Computed values

| compound | space group | case | functional | remark | volume [Å³/atom] | experimental value |
|---|---|---|---|---|---|---|
| VN | Fm-3m | - | r²SCAN | - | 8.6 | volume = 8.79 Å³/atom (diffraction) |
| Al8C3Ge3 | C2/m | - | PBEsol | - | 15.9 | - |
| Fe2PdNiB4 | Pm | - | MACE-MPA-0 (machine-learned potential) | - | 8.5 | - |
| KLiBi2O6 | R3 | - | SevenNet-0+D3(BJ) (machine-learned potential) | - | 13.9 | - |
| δ′-NbN | P6_3/mmc | starting from the NiAs-type structure | PBE | - | 10.9 | volume = 10.55 Å³/atom (diffraction) |
| ordered Sn0.5Ge0.5S | Cm | (001)-plane biaxial strain: +1.5% | LDA | - | 21.2 | - |
| CuCoNi | I4mm | - | PET-OMat-S (machine-learned potential) | - | 11.1 | - |
| ZrO2 | P42/nmc | - | rigid-ion Morse (force field) | doubtful | 11.0 | volume = 11.13 Å³/atom (diffraction) |
| Sn2Pb2Se3Te | P4/mmm | - | r²SCAN | - | 29.9 | - |
| ordered In0.5Al0.5N | Cm | (100)-plane biaxial strain: +2.4% | PBEsol | - | 13.2 | - |
| La2FeTiO6 | P4/mmm | external pressure of 6 GPa | MACE-MPA-0 (machine-learned potential) | - | 12.0 | - |
| Y3TaO7 | Cmcm | external pressure of 4 GPa | PET-OMat-S+D3(BJ) (machine-learned potential) | - | 12.9 | Y3TaO7 (C2221) at ambient pressure: volume = 13.17 Å³/atom (diffraction) |
| ordered W0.75Mo0.25O3 | Amm2 | - | PBE | - | 14.4 | - |
| Hf2ZrSiO8 | I-4m2 | (001)-plane biaxial strain: -0.75% | PET-OMat-S (machine-learned potential) | - | 12.1 | - |
| Mg6S4TeSe | P3 | (0001)-plane biaxial strain: -1.2% | PET-OMat-S (machine-learned potential) | - | 25.0 | - |
| Ni2ZnPb | Fm-3m | - | r²SCAN | - | 14.3 | - |
| GeSi2O6 | C222 | +2% uniaxial strain along [100] | rigid-ion Morse (force field) | - | 15.0 | - |
| ordered GaAs0.75P0.25 | P-43m | - | LDA | - | 21.7 | - |
| NbMoC2 | Pmm2 | (001)-plane biaxial strain: +1% | CHGNet 0.3.0 (machine-learned potential) | - | 11.2 | - |
| Hf | Fm-3m | - | WC | - | 21.7 | Hf (P63/mmc): volume = 22.35 Å³/atom (diffraction) |
| NaAuC2N2 | R-3 | (0001)-plane biaxial strain: -1% | SevenNet-l3i5 (machine-learned potential) | - | 18.0 | - |
| fluorite-type NiSi2 | - | - | LDA | - | 12.8 | volume = 13.17 Å³/atom (diffraction) |
| SrPbTi2O6 | P4/mmm | +1.5% biaxial strain in the (001) plane | revTPSS | - | 12.5 | - |
| B2 AlCo | Pm-3m | - | PBE | - | 11.6 | - |